PET-OMat-S (machine-learned potential) gives NbTi3Sb2P2 (P3m1) (+3% uniaxial strain along [0001], other dimensions held) an energy relative to the unstrained cell of 8.408 meV/atom and a uniaxial stress, positive in tension of 4.888 GPa.
MACE-MPA-0 (machine-learned potential) gives monoclinic AuBaSi2P3 (#11) (remark: without LO-TO splitting) a highest zone-center phonon of 396 cm-1.
DFT-PBEsol predicts that monoclinic Ta2W2C3 (#12) has an elastic Debye temperature of 485.8 K.
In experiments on Ba2Sb (I4/mmm), a = 5.22, c = 18.46 Å (La2Sb type, X-ray diffraction) and the density is 5.23 g/cm³ (La2Sb type, X-ray diffraction). DFT-r2SCAN gives tetragonal Ba2Sb (#139) a lattice constant a of 5.245 Å, a lattice constant c of 19.02 Å, a density of 5.032 g/cm³, a mean distance to the nearest neighbour of 3.577 Å, a shortest distance from Ba to its first shell of neighbours of 3.538 Å and a longest distance from Ba to its first shell of neighbours of 3.812 Å.
WC gives B19 IrW (under biaxial strain of -0.75% in the (100) plane) a density of states within about 0.2 eV of the Fermi level of 0.602 states/eV per atom and a mean Fermi velocity of 5.974 10⁵ m/s.
Measurements on unstrained BN (cubic (c-BN), F-43m) find a band gap of 6.35 eV. GFN1-xTB (tight binding) gives zinc-blende boron nitride (under +2.25% shear between [110] and [001]) a computed band gap of 9.43 eV.
DFT-r2SCAN gives B2 ZnMn (#221) a magnetic moment of 1.92 μB/atom.
r2SCAN+SOC predicts that rhombohedral Ge4C (#160) (under biaxial strain of +2% in the (0001) plane) has a computed band gap of 0.00 eV.
TASK gives HfN2O6F2 (P-3m1) a computed band gap of 4.39 eV.
PBEsol+DMFT gives trigonal Zn2Co2Ge (#164) a largest lasting moment of a d shell in the paramagnet of 0.170 μB, a largest instantaneous moment of a d shell of 1.351 μB and a mass enhancement of the quasiparticles of 1.369.
PET-OMat-S (machine-learned potential) predicts that orthorhombic Ga3Zn2Mg (#65) has a shear modulus (Hill average) of 5.05 GPa, a Young's modulus (Hill average) of 14.67 GPa, a Poisson's ratio (Hill average) of 0.453, a longitudinal speed of sound in a polycrystal of 3.203 km/s, a transverse speed of sound in a polycrystal of 0.938 km/s and an elastic Debye temperature of 122.5 K.
Measurements on Se (gray, helical chains, P3121) find a band gap of 1.84 eV. HSE06+D3(BJ) gives orthorhombic Se (selenium) (#20) a computed band gap of 2.16 eV.
DFT-r2SCAN predicts that monoclinic InNbO4 (indium niobate) (#12) has a mean distance from In to its 6 nearest neighbours of 2.177 Å.
WC predicts that rhombohedral ZnAgMgSr (#160) has a formation energy of -0.19 eV/atom.
PET-OMAD-S (machine-learned potential) predicts that orthorhombic ordered Ga0.5Al0.5As0.5Sb0.5 (#26) has a volume of 25.7 Å³/atom.
DFT-PBEsol gives PtSTe (F-43m) a formation energy of -0.38 eV/atom.
DFT-r2SCAN gives monoclinic hafnium molybdate (#15) (under biaxial strain of +1% in the (001) plane) a lowest optical phonon at the zone centre (negative if imaginary) of 68.42 cm⁻¹.
DFT-PBEsol gives monoclinic ordered Si0.5Ge2.5P4 (#9) (remark: doubtful) a mean electronic relative permittivity of 19.05 and a long-wavelength refractive index (mean over directions) of 4.365.
DFT-r2SCAN predicts that monoclinic Ga2BNP2 (#8) has a hole mass (harmonic mean over directions) of 0.290 m_e.
DFT-HSE06 gives Sn7Pb (P-43m) a bulk modulus of 41 GPa.
SevenNet-l3i5+D3(BJ) (machine-learned potential) predicts that monoclinic CaBa2B2SeS5 (#8) has a transverse speed of sound in a polycrystal of 2.072 km/s and an elastic Debye temperature of 239.8 K.
RPA@r2SCAN predicts that TiNb (Cmmm) (remark: doubtful: it includes the strain energy of another functional's geometry) has a formation energy of 0.13 eV/atom.
AM05 gives orthorhombic Ni2LaPN (#63) a density of states within about 0.2 eV of the Fermi level of 0.676 states/eV per atom.
r2SCAN+D3(BJ) gives monoclinic ScVO4 (scandium vanadate) (#12) (remark: doubtful) an electron effective mass of 1.69 m_e.
DFT-HSE06 gives cubic TiRu2Ta (#225) a density of states within about 0.2 eV of the Fermi level of 0.525 states/eV per atom and a mean Fermi velocity of 4.343 10⁵ m/s.
DFT-r2SCAN predicts that tetragonal Ag4LiCl5 (#87) has a formation energy of -0.92 eV/atom.
SCAN+rVV10 gives tetragonal Pt2TaMg (#123) a formation energy of -0.95 eV/atom.
As measured, ZrGeO4 (I41/a) at ambient pressure has a volume of 10.41 Å³/atom (diffraction). DFT (LDA) predicts that ZrGeO4 (I41/a) (at 10 GPa) has a volume of 9.7 Å³/atom.
DFT-r2SCAN predicts that Ni3Sb (P63/mmc) has a density of states within about 0.2 eV of the Fermi level of 0.747 states/eV per atom.
DFT-r2SCAN predicts that tetragonal Sc2AsSe (#123) has a formation energy of -1.77 eV/atom.
PBEsol+DMFT gives monoclinic SnNi3CoY (#10) a largest lasting moment of a d shell in the paramagnet of 0.466 μB, a largest instantaneous moment of a d shell of 1.488 μB and a mass enhancement of the quasiparticles of 1.566.
PET-OMat-S+D3(BJ) (machine-learned potential) gives rhombohedral ordered Mg0.2Hg0.2Zn0.6S (#160) (remark: without LO-TO splitting) a highest zone-center phonon of 395 cm-1.